DFT results

According to DFT-PBE, Hf5NbCN5 [P3m1] has an a-axis length of 3.216 Å, a length of lattice vector c of 15.69 Å, a theoretical density of 12.61 g/cm³, a mean nearest-neighbour distance of 2.261 Å, a shortest Nb–neighbor distance in the first coordination shell of 2.258 Å and a maximum first-shell bond length around niobium of 2.261 Å.
At the DFT-PBEsol level, WP2 [C2/m] shows an a-axis length of 8.467 Å, a unit cell dimension b of 3.151 Å, a length of lattice vector c of 7.452 Å, a theoretical density of 9.407 g/cm³, a mean nearest-neighbour distance of 2.381 Å and an angle β between the conventional lattice vectors a and c of 119.2 °. Experiment gives it a = 8.49, b = 3.162, c = 7.456 Å (alpha, monoclinic OsGe2-type, single crystal, single-crystal X-ray diffraction, on the paper's own axes) and a density of 9.3 g/cm³ (α).
At the DFT-r2SCAN level, BaAlGe [P-6m2] shows an a-axis length of 4.348 Å, a length of lattice vector c of 5.209 Å, a theoretical density of 4.613 g/cm³ and a mean nearest-neighbour distance of 2.879 Å. In experiments on it, a = 4.351, c = 5.14 Å (experimental lattice constant quoted from Evans et al.).
At the DFT-PBE level, PbVCSn [P3m1] (at 12 gigapascals) shows an a-axis length of 3.220 Å, a length of lattice vector c of 16.19 Å, a theoretical density of 8.880 g/cm³, a mean nearest-neighbour distance of 2.279 Å and a Pb-site bond distance averaged over the first neighbor shell of 2.892 Å.
At the DFT-PBE level, In3AlN4 [Pm] shows an a-axis length of 5.602 Å, a unit cell dimension b of 3.444 Å, a length of lattice vector c of 6.012 Å, a theoretical density of 6.120 g/cm³, a mean nearest-neighbour distance of 2.037 Å and an angle β between the conventional lattice vectors a and c of 90.21 °.
According to r²SCAN+rVV10, WPtS2Se2 [C2/m] (at 2 GPa) has an a-axis length of 12.17 Å, a unit cell dimension b of 3.457 Å, a length of lattice vector c of 6.310 Å, a theoretical density of 8.467 g/cm³, a mean nearest-neighbour distance of 2.433 Å and a shortest Pt–neighbor distance in the first coordination shell of 2.406 Å.
According to DFT-PBEsol, InGa2AlO6 [R3] (under uniaxial strain of +0.5% in the [0001] direction) has an a-axis length of 5.083 Å, a length of lattice vector c of 13.54 Å, a theoretical density of 6.201 g/cm³, a mean nearest-neighbour distance of 1.935 Å, a shortest O–neighbor distance in the first coordination shell of 1.900 Å and a maximum first-shell bond length around oxygen of 2.272 Å.
At the DFT-PBEsol level, Eu2MgO3 [Immm] (-2.4% equibiaxial strain in (010)) shows an a-axis length of 3.204 Å, a unit cell dimension b of 4.922 Å, a length of lattice vector c of 9.990 Å, a theoretical density of 7.933 g/cm³, a mean nearest-neighbour distance of 2.233 Å and a shortest Eu–neighbor distance in the first coordination shell of 2.335 Å.
At the DFT-PBEsol level, Ga4P3As [Amm2] (under uniaxial strain of +0.75% in the [100] direction) shows an a-axis length of 3.915 Å, a unit cell dimension b of 7.768 Å, a length of lattice vector c of 10.94 Å, a theoretical density of 4.459 g/cm³, a mean nearest-neighbour distance of 2.366 Å and a shortest P–neighbor distance in the first coordination shell of 2.351 Å.
At the r²SCAN+D3(BJ) level, ScSbSeTe2 [P21/m] (-4.5% biaxial strain in the (001) plane) shows an a-axis length of 7.052 Å, a unit cell dimension b of 3.868 Å, a length of lattice vector c of 10.84 Å, a theoretical density of 5.793 g/cm³, a mean nearest-neighbour distance of 2.751 Å and a shortest Sc–neighbor distance in the first coordination shell of 2.671 Å.
At the DFT-PBEsol level, a 2D sheet of WSSe shows an a-axis length of 3.207 Å, a mean nearest-neighbour distance of 2.443 Å and an out-of-plane distance between the outermost atoms of 3.243 Å.
According to rVV10, Ge2InGaTe5 [P3m1] has an a-axis length of 4.270 Å, a length of lattice vector c of 16.93 Å, a theoretical density of 6.011 g/cm³, a mean nearest-neighbour distance of 2.924 Å, a shortest In–neighbor distance in the first coordination shell of 2.934 Å and a maximum first-shell bond length around indium of 3.173 Å.
At the DFT (LDA) level, SnGe [R-3m] shows an a-axis length of 4.266 Å, a length of lattice vector c of 21.25 Å, a theoretical density of 5.692 g/cm³ and a mean nearest-neighbour distance of 2.588 Å.
According to rev-vdW-DF2, MoSeTe [P6_3mc] (at 8 gigapascals) has an a-axis length of 3.324 Å, a length of lattice vector c of 12.68 Å, a theoretical density of 8.281 g/cm³, a mean nearest-neighbour distance of 2.576 Å, a shortest Mo–neighbor distance in the first coordination shell of 2.518 Å and a maximum first-shell bond length around molybdenum of 2.692 Å.
At the DFT-PBEsol level, GaInPSb [R3m] (-0.8% uniaxial strain along [0001]) shows an a-axis length of 4.246 Å, a length of lattice vector c of 20.57 Å, a theoretical density of 5.231 g/cm³, a mean nearest-neighbour distance of 2.471 Å, a shortest Sb–neighbor distance in the first coordination shell of 2.615 Å and a maximum first-shell bond length around antimony of 2.806 Å.
At the PBE+D3(BJ) level, VSe2 [P-3m1] shows an a-axis length of 3.298 Å, a length of lattice vector c of 5.988 Å, a theoretical density of 6.150 g/cm³, a mean nearest-neighbour distance of 2.471 Å, a shortest Se–neighbor distance in the first coordination shell of 2.471 Å and a maximum first-shell bond length around selenium of 2.471 Å. As measured, VSe2 (P-3m1) has a = 3.356, c = 6.104 Å (1T trigonal, powder X-ray diffraction).
According to DFT-PBEsol, SmRuSi [P4/nmm] (+1.6% biaxial strain in the (001) plane) has an a-axis length of 4.271 Å, a length of lattice vector c of 6.584 Å, a theoretical density of 7.729 g/cm³, a mean nearest-neighbour distance of 2.626 Å, a shortest Ru–neighbor distance in the first coordination shell of 2.416 Å and a maximum first-shell bond length around ruthenium of 2.416 Å. Experiment gives unstrained SmRuSi (P4/nmm) a = 4.183, c = 6.686 Å (diffraction).
According to DFT-PBE, TbNiAl3 [Pnma] has an a-axis length of 8.163 Å, a unit cell dimension b of 4.047 Å and a length of lattice vector c of 10.66 Å. As measured, it has a = 8.148 Å (polycrystal, X-ray powder diffraction, on the paper's own axes).
According to DFT-PBE, Pb3Ti2SnO9 [Pm] (under uniaxial strain of +1.6% in the [010] direction) has an a-axis length of 6.191 Å, a unit cell dimension b of 3.925 Å, a length of lattice vector c of 9.087 Å, a theoretical density of 7.421 g/cm³, a mean nearest-neighbour distance of 2.026 Å and a shortest Pb–neighbor distance in the first coordination shell of 2.453 Å.
At the DFT-PBEsol level, wurtzite ZnS [P6_3mc] (under uniaxial strain of +1.5% in the [0001] direction) shows an a-axis length of 3.770 Å, a length of lattice vector c of 6.304 Å, a theoretical density of 4.171 g/cm³, a mean nearest-neighbour distance of 2.324 Å, a shortest Zn–neighbor distance in the first coordination shell of 2.324 Å and a maximum first-shell bond length around zinc of 2.338 Å. In the lab, unstrained ZnS (hexagonal, P63mc) shows a = 3.82, c = 6.26 Å. In the lab, unstrained ZnS (wurtzite 2H, P63mc) shows a density of 4.09 g/cm³ (X-ray density).
At the DFT-PBE level, In2GaP2Sb [P3m1] shows an a-axis length of 4.260 Å, a length of lattice vector c of 10.59 Å, a theoretical density of 4.822 g/cm³ and a mean nearest-neighbour distance of 2.581 Å.
According to DFT-PBEsol, Mo3Ru6Ni [P3m1] has an a-axis length of 2.713 Å, a length of lattice vector c of 21.53 Å, a theoretical density of 11.53 g/cm³, a mean nearest-neighbour distance of 2.616 Å, a shortest Ru–neighbor distance in the first coordination shell of 2.536 Å and a maximum first-shell bond length around ruthenium of 2.728 Å.
According to DFT-PBE, Cu2Ni3Sn2 [Cm] (-1.2% equibiaxial strain in (100)) has an a-axis length of 11.34 Å, a unit cell dimension b of 3.919 Å, a length of lattice vector c of 5.212 Å, a theoretical density of 8.317 g/cm³, a mean nearest-neighbour distance of 2.430 Å and a shortest Sn–neighbor distance in the first coordination shell of 2.512 Å.
According to PBE+U, MgCr2F10 [C2] has an a-axis length of 8.507 Å, a unit cell dimension b of 6.135 Å, a length of lattice vector c of 7.520 Å and an angle β between the conventional lattice vectors a and c of 116.1 °.
At the DFT-PBEsol level, Rb6AuCuO2 [P-6m2] (+2.4% equibiaxial strain in (0001)) shows an a-axis length of 7.667 Å, a length of lattice vector c of 6.854 Å, a theoretical density of 3.833 g/cm³, a mean nearest-neighbour distance of 2.894 Å, a shortest Cu–neighbor distance in the first coordination shell of 3.838 Å and a maximum first-shell bond length around copper of 4.745 Å.
At the DFT-r2SCAN level, a 2D sheet of SnSSe shows an a-axis length of 3.757 Å, a unit cell dimension b of 6.491 Å, a mean nearest-neighbour distance of 2.619 Å and an out-of-plane distance between the outermost atoms of 3.196 Å.
At the DFT-PBE level, BaSrTi2O6 [Cm] shows an a-axis length of 5.680 Å, a unit cell dimension b of 5.659 Å, a length of lattice vector c of 8.035 Å, a theoretical density of 5.358 g/cm³, a mean nearest-neighbour distance of 2.050 Å and an angle β between the conventional lattice vectors a and c of 90.35 °.
According to DFT-PBEsol, ZrNbMoN3 [P2_1/m] (under uniaxial strain of -1% in the [001] direction) has an a-axis length of 5.133 Å, a unit cell dimension b of 5.534 Å, a length of lattice vector c of 5.104 Å, a theoretical density of 8.471 g/cm³, a mean nearest-neighbour distance of 2.173 Å and a shortest N–neighbor distance in the first coordination shell of 2.155 Å.
At the PBE+U level, Cs3Mg2NiF9 [P6_3/mmc] shows an a-axis length of 6.128 Å and a length of lattice vector c of 14.66 Å.
According to r²SCAN+D3(BJ), TiSn3Se8 [P2/m] (+2.25% biaxial strain in the (100) plane) has an a-axis length of 5.997 Å, a unit cell dimension b of 7.725 Å, a length of lattice vector c of 6.697 Å, a theoretical density of 5.543 g/cm³, a mean nearest-neighbour distance of 2.656 Å and a shortest Sn–neighbor distance in the first coordination shell of 2.709 Å.
According to PBE+U, double perovskite Sc2MnNiO6 has an a-axis length of 5.047 Å, a unit cell dimension b of 5.381 Å, a length of lattice vector c of 8.988 Å and an angle β between the conventional lattice vectors a and c of 123.3 °. In the lab, Sc2MnNiO6 (P21/c) shows a = 4.999 Å (295 K, synchrotron powder XRD, on the paper's own axes).
At the DFT-PBE level, WMoCo6 [P-6m2] shows an a-axis length of 5.103 Å, a length of lattice vector c of 4.087 Å, a theoretical density of 11.41 g/cm³, a mean nearest-neighbour distance of 2.496 Å, a shortest Co–neighbor distance in the first coordination shell of 2.474 Å and a maximum first-shell bond length around cobalt of 2.629 Å.